Simulation summary

Pb2BrF3 (Pmn21) | optB86b-vdW | density ρ 7.75 g cm⁻³ | energy above the convex hull of competing phases 89 meV atom⁻¹
BiScO3 (R-3) | DFT-r2SCAN | density ρ 7.29 g cm⁻³ | cohesion energy 5.44 eV/atom
K2GeV3O10 (Pna21) | r²SCAN+U (remark: the magnetic order is undecided) | magnetization M 0.00 μ_B/atom
NaMnO2 (I41/amd) | r²SCAN+U | density ρ 4.29 g cm⁻³ | energy above the convex hull of competing phases 34 meV atom⁻¹; vs measured: NaMnO2 (β, Pmmn): density = 4.2 g/cm³
Na6Ni3Sn7O20 (P-1) | r²SCAN+U | average volume per atom 12.9 Å³ per atom
LiCrVF6 (P-31c) | r²SCAN+rVV10 | formation energy per atom -3.16 eV/atom
PdBrF (P3m1) | HSE06 with spin-orbit coupling | calculated E_g 2.27 eV
LiCaBO3 (P-62m) | PBEsol, harmonic | lowest zone-centre optic phonon wavenumber calculated with PBEsol (negative when imaginary) -86 cm⁻¹ | PBEsol maximum zone-center phonon frequency without the nonanalytic term 1337 cm⁻¹ | minimum phonon wavenumber over wave vectors that double the unit cell (DFT-PBEsol, negative when imaginary) 20 cm⁻¹ | PBEsol frequency of the most unstable phonon mode (negative, or 0 if no mode is unstable) -86 cm⁻¹ | upper edge of the PBEsol phonon spectrum 1360 cm⁻¹
Zr3Ni2AuAl3 (P-62m) | DFT-r2SCAN | average volume per atom 16.8 Å³ per atom
Rb2AgAuCl4 (Fmmm) | r²SCAN+rVV10 | formation energy per atom -1.38 eV/atom
CsCuO2 (Cmcm) | r²SCAN+rVV10 | average volume per atom 21.4 Å³ per atom; vs measured: volume = 21.59 Å³/atom (diffraction)
TiFeAs (Pnma) | DFT-r2SCAN | density ρ 7.00 g cm⁻³ | energy above the convex hull of competing phases 38 meV atom⁻¹ | cohesion energy 4.74 eV/atom | density of states at the Fermi energy 0.50 per eV per atom